Crystal, Space group, Case, Theory, Remark, Result, measured
mercuric sulfate, Pmn2_1, -, r2SCAN+rVV10, -, average volume per atom 12.6 A^3/atom, volume = 12.59 Å³/atom (diffraction)
GaVO4, Cmcm, -, HSE06, -, average volume per atom 11.5 A^3/atom, -
Co2Ni3Zn2Ga2Ge2, Immm, -, r2SCAN, -, average volume per atom 12.7 A^3/atom, -
MgCo10Zn4Si5, I4/m, -, r2SCAN, -, shear modulus μ 103 GPa; Young's modulus E 265 GPa, -
IrPt3Sb4, P-3m1, -, r2SCAN, -, ρ_calc 12.78 g cm⁻³; cohesive energy of the solid 4.68 eV/atom; density of states at the Fermi level 0.39 per eV per atom, -
LaTaC2, R-3m, (10-14) face, r2SCAN+rVV10, -, vacuum work function 3.15 eV, -
tungsten triboride, P6_3/mmc, -, r2SCAN, -, ρ_calc 9.81 g cm⁻³; signed distance to the hull of all other phases (positive above) 7 meV per atom; cohesive energy of the solid 6.94 eV/atom; density of states at the Fermi level 0.08 per eV per atom, -
calcite-type scandium borate, -, -, r2SCAN, -, EST(h⁺) 0.73 eV; self-trapped hole level depth 1.97 eV, -
FeRuIrGe, P4/nmm, -, r2SCAN, -, ΔHf -0.19 eV/atom, -
Y7As3Se6, C2/m, -, the Wannier-Mott model (on r2SCAN's masses and permittivity), by the Wannier-Mott model, calculated Eb of the optical-gap exciton 0.03 eV, -
Be3ScN3, P-31m, -, r2SCAN, -, ρ_calc 3.25 g cm⁻³; cohesive energy of the solid 5.60 eV/atom, -
Ba15Sc16Ir4O45, C2/m, -, r2SCAN, -, ΔHf -3.14 eV/atom, -
CrTiO3, P-1, -, r2SCAN+U, -, ΔHf -2.75 eV/atom, -
Zr2VRe3, R-3m, -, r2SCAN, -, net magnetic moment μ 0.00 μB/atom, -
Cu2BeSiTeSe3, Pc, carriers: holes, HSE06, -, hole mass mh along the lowest-mass direction with the HSE06 hybrid functional 0.25 mₑ; largest principal hole effective mass (HSE06) 1.06 mₑ; assured valence-band density of states effective mass at the HSE06 level 0.51 mₑ; valence band complexity factor Nv*K* from HSE06 1.1; assured Nv*K* for holes (HSE06) 1.1; min[E_VB1(k) − E_VB2(k)] for the top two valence bands near the VBM (HSE06) 0.15 eV, -
Pd20Sb7, R-3, (01-12) face, RPBE, -, DFT (RPBE) adsorption energy for O* 1.67 eV; DFT-RPBE OOH adsorption energy 3.87 eV; energy of adsorption of O minus that of OOH using the Hammer–Hansen–Nørskov revised PBE (RPBE) functional -2.20 eV, -
V3Ga2N2, P-6m2, -, r2SCAN, the magnetic order is undecided, largest atom-resolved magnetic moment 0.71 Bohr magnetons; magnetisation μ0M 0.00 T; modulus of the electron spin polarization P(EF) 0.00 %; min(E_non-FM) − EFM -3 meV per magnetic atom, -
Y2RuTe2, P-3m1, -, r2SCAN+rVV10, -, ρ_calc 6.34 g cm⁻³; cohesive energy of the solid 4.69 eV/atom; density of states at the Fermi level 0.31 per eV per atom, -
Li2Sr3B26, Cmmm, compare: mixture, LDA, -, V_LDA 9.40 A^3/atom; energy of formation ΔEf (DFT-LDA) -0.338 eV/atom, -
Zr29Si8C8N30, P-3m1, -, r2SCAN, -, calculated electronic band gap 0.00 eV, -
Y2CrO6, P4_2/nnm, -, HSE06, -, calculated electronic band gap 3.65 eV, -
HfIr5Ga2, I4/mmm, -, r2SCAN, -, calculated electronic band gap 0.00 eV, -
Ta4Ni7Al4, P-43m, -, r2SCAN, -, ΔHf -0.42 eV/atom, -
RhPd3Si2, Pmc21, -, r2SCAN, -, ρ_calc 9.48 g cm⁻³; signed distance to the hull of all other phases (positive above) -15 meV per atom; cohesive energy of the solid 5.25 eV/atom; density of states at the Fermi level 0.26 per eV per atom, -